Computed values

## ordered Ga0.5Al0.5P0.5Sb0.5 in R3m
PET-OMAD-S (machine-learned potential) results
lowest optical phonon frequency at Γ (imaginary shown as negative): 57.99 cm⁻¹

## InBN2 in P-4m2
LDA results
CBM effective mass: 0.19 mₑ

## Na2SbNbO6 in R-3
PBEsol results
lowest optical phonon frequency at Γ (imaginary shown as negative): 73.35 cm⁻¹
ε∞ (isotropic average): 4.704
direction-averaged n(0): 2.169
birefringence n∥ − n⊥ relative to the optic axis: 0.009

## ordered Cd0.5Zn0.5S0.5Se0.5 in P3m1, +2.4% biaxial strain in (0001), no Poisson relaxation
HSE06@PBE results
calculated Eg (direct): 1.879 eV
observed: Cd0.5Zn0.5S0.5Se0.5 (wurtzite, P63mc): band gap = 2.43 eV (film, 300 K, optical transmission)

## W3CrO12 in R-3
PET-OMAD-S (machine-learned potential) results
remark: without LO-TO splitting
maximum zone-center phonon frequency (no LO-TO splitting): 993 cm⁻¹

## marcasite-type RuSb2, under biaxial strain of +2% in the (001) plane
rev-vdW-DF2 results
E(ε) − E(0): 15.31 meV per atom
average of the two in-plane principal stresses (tension taken as positive): 5.281 GPa

## Ta2MoCo9 in R-3m, +0.8% uniaxial strain along [0001]
PBEsol results
V/N: 11 A^3/atom

## ordered Rb0.5Li0.5BaCl3 in P4/mmm, external pressure of 3 GPa
SevenNet-0 (machine-learned potential) results
V/N: 37 A^3/atom